Simulation summary

titanium(IV) oxide (space group Fd-3m) by PBEsol+U -> cell volume per atom 26 Å³/atom; vs measured: TiO2 (P42/mnm): volume = 10.40 Å³/atom (diffraction)
Fe3O6Te (space group R3) by CHGNet 0.3.0 (machine-learned potential) -> cell volume per atom 12 Å³/atom
disilicon dinitride oxide (space group Cmc21), at 16 GPa by SCAN -> cell volume per atom 10 Å³/atom; vs measured: Si2N2O (Cmc21) at ambient pressure: volume = 11.82 Å³/atom (diffraction)
MnFeNi6 (space group P4/mmm), -3% biaxial strain in the (001) plane by MEAM (force field) -> cell volume per atom 11 Å³/atom
HgO3Si (space group C2/m), at 6 GPa by DFT-PBE -> cell volume per atom 11 Å³/atom
3C-carborundum, +2% biaxial strain in the (001) plane by DFT-PBE -> cell volume per atom 11 Å³/atom; vs measured: unstrained SiC (F-43m): volume = 10.35 Å³/atom (diffraction)
GeO6Si2 (space group C2), +1% biaxial strain in the (100) plane by DFT-PBE -> cell volume per atom 14 Å³/atom
HfZr3O8 (space group Amm2) by PET-OMat-S+D3(BJ) (machine-learned potential) -> cell volume per atom 11 Å³/atom
TaW (space group Cmmm), +1.2% biaxial strain in the (001) plane by EAM (force field) -> cell volume per atom 17 Å³/atom
CaCd2P2 (space group P-3m1), -0.8% uniaxial strain along [11-20] by MACE-MPA-0 (machine-learned potential) -> cell volume per atom 23 Å³/atom; vs measured: unstrained CaCd2P2 (P-3m1): volume = 22.28 Å³/atom (diffraction)
NiRuSi4 (space group C2/m) by MS2 -> cell volume per atom 14 Å³/atom
Ca (space group Im-3m) by PET-OMAD-S (machine-learned potential) -> cell volume per atom 40 Å³/atom; vs measured: Ca (Fm-3m): volume = 43.63 Å³/atom (299 K, diffraction)
Ru3Ta (space group Pm-3m) by DFT-r2SCAN -> cell volume per atom 15 Å³/atom
WMoN2 (space group P-3m1) by DFT-PBEsol -> cell volume per atom 10 Å³/atom
OOsSn (space group Pmn21), -1.2% biaxial strain in the (001) plane by MACE-MPA-0+D3(BJ) (machine-learned potential) (remark: doubtful: it relaxed to a cell whose proportions differ from the given one's by over 8%) -> cell volume per atom 15 Å³/atom
CN2Ti2Zr (space group P3m1), +2% uniaxial strain along [1-100] by DFT-PBEsol -> cell volume per atom 11 Å³/atom
Al2AsP (space group R3m), +3% biaxial strain in the (0001) plane by DFT-PBEsol -> cell volume per atom 23 Å³/atom
GeSi3 (space group C2/m), -1.5% uniaxial strain along [100] by DFT-PBE -> cell volume per atom 21 Å³/atom
Zr2PO (space group R-3m), at 7.5 GPa by MACE-MPA-0 (machine-learned potential) -> cell volume per atom 15 Å³/atom
Co3Mn (space group Pm-3m), -0.5% biaxial strain in the (001) plane by DFT-PBE (remark: doubtful) -> cell volume per atom 10 Å³/atom
GaIn3P4 (space group P-43m) by DFT-PBEsol -> cell volume per atom 24 Å³/atom
Ge3O8Si (space group C2), -2% uniaxial strain along [010] by DFT-PBEsol -> cell volume per atom 15 Å³/atom
Au2Bi (space group Fd-3m), at 1 GPa by rVV10 -> cell volume per atom 22 Å³/atom; vs measured: Au2Bi (Fd-3m) at ambient pressure: volume = 20.87 Å³/atom (diffraction)
löllingite (iron diarsenide) by PET-MAD-S 1.6 (machine-learned potential) -> cell volume per atom 15 Å³/atom; vs measured: volume = 15.19 Å³/atom (diffraction)